Computed values

Calculations on ordered Si₁.₅Ge₀.₅C (Cmc2₁) with r²SCAN yield a calculated bandgap energy of 0.00 eV.
With PET-OMat-S (machine-learned potential), we obtain for CdMnO₂ (C2/m) (+1.6% uniaxial strain along [100]) a mean atomic volume of 12.6 A^3/atom.
In the lab, unstrained Sc2PbS4 (Pnma) shows a volume of 21.40 Å³/atom (diffraction). With PET-MAD-S 1.6 (machine-learned potential), we obtain for Sc₂PbS₄ (Pnma) (+1.2% biaxial strain in the (001) plane) a mean atomic volume of 22.1 A^3/atom.
With B3LYP, we obtain for BeTeO₄ (I4̄) a calculated direct band gap of 4.885 eV.
With GGA-PBEsol, we obtain for WSiC₂ (P3m1) (-1% uniaxial strain along [11-20]) a mean atomic volume of 11.4 A^3/atom.
With PET-OMat-S (machine-learned potential), we obtain for PtNi₃GeSi₃ (Pm) (at 9 GPa) a mean atomic volume of 12.7 A^3/atom.
Calculations on BaPbSn2S4 (C2/m) (+0.5% biaxial strain in the (010) plane) with MACE-MPA-0 (machine-learned potential) yield a mean atomic volume of 28.3 A^3/atom.
With GGA-PBEsol, we obtain for SnPbSi₃Ge₅ (P1) a formation enthalpy of 0.09 eV per atom.
Calculations on a nanosheet of Bi₂Te₃ (+1.5% biaxial strain in its plane) with PET-OMAD-S (machine-learned potential) (remark: without LO-TO splitting) yield a highest Γ-point phonon frequency of 146 cm⁻¹.
Calculations on LaLuAl₂O₆ (I4̄2m) with GGA-PBE yield a calculated direct band gap of 3.908 eV.
Calculations on AuIn₃ (P6₃/mmc) with PBE+D3(BJ) yield a D_calc of 9.347 g/cm³, a mean nearest-neighbour distance of 2.933 Å, a unit-cell edge length a of 7.085 Å, a c of 4.425 Å and a mean distance d_avg of the 12 nearest atoms from the In site of 3.292 Å.
With GGA-PBE, we obtain for ordered PbZnS₁.₅Te₀.₅ (P3m1) a formation enthalpy of -0.45 eV per atom.
With HSE06@PBE, we obtain for GeBi₃SbTe₇ (P3m1) (remark: doubtful: the step to a band edge, which was taken from another method's bands, may not hold here) a calculated bandgap energy of 0.53 eV.
Calculations on PtIn₂ (Fm3̄m) with MACE-MPA-0 (machine-learned potential) yield a bulk modulus of 82 GPa.
Calculations on SnPtS4 (P2/m) with rev-vdW-DF2 (remark: doubtful: it includes the strain energy of another functional's geometry) yield a formation enthalpy of -0.53 eV per atom.
Experimentally, unstrained CrO3 (Ama2) has an optical gap of 2.0 eV (crystalline). With HSE, we obtain for CrO₃ (Ama2) (+1.5% uniaxial strain along [001]) (remark: doubtful: the step to a band edge, which was taken from another method's bands, may not hold here) a calculated bandgap energy of 3.25 eV.
Experiment gives unstrained WS2 (P63/mmc) a highest zone-centre phonon of 438.3 cm⁻¹ (powder, 300 K, infrared reflectance). Calculations on WS2 (P63/mmc) (-1% biaxial strain in the (0001) plane) with PBE+D3(BJ) (remark: without LO-TO splitting) yield a highest Γ-point phonon frequency of 443 cm⁻¹.
With GGA-PBE, we obtain for Sn2SeS (P4/mmm) a mean atomic volume of 26.4 A^3/atom.
With SevenNet-l3i5 (machine-learned potential), we obtain for K₂ReF₄Cl₂ (P4/mmm) (at 4.5 GPa) a mean atomic volume of 17.8 A^3/atom.
With GGA-PBEsol, we obtain for RuNi₃Si₈ (Cmmm) (+1% biaxial strain in the (001) plane, other dimensions held) a density of states within about 0.4 eV of the Fermi energy of 0.248 states/eV per atom, a total energy per atom referenced to zero strain of 3.071 meV atom⁻¹ and a ⟨σ∥⟩ (tension positive) of 3.651 GPa.
With PET-MAD-S 1.6 (machine-learned potential), we obtain for Ta₂Nb₃CN₄ (Cm) (remark: without LO-TO splitting) a highest Γ-point phonon frequency of 666 cm⁻¹.
Calculations on CoNiO₂ (P4/mmm) with GGA-PBEsol (remark: not the ground state) yield an average electron speed at the Fermi level of 1.805 10⁵ m/s, a spin polarisation of the electronic states near the Fermi level of -55.46 % and a maximum local spin moment of 2.241 μ_B.
Calculations on Ti2ZrN3 (P2/m) with PBE+SOC yield a density of states within about 0.4 eV of the Fermi energy of 0.420 states/eV per atom.
With PET-OMat-S (machine-learned potential), we obtain for RuPt₂NiGe₄ (Pm) a bulk modulus of 145 GPa.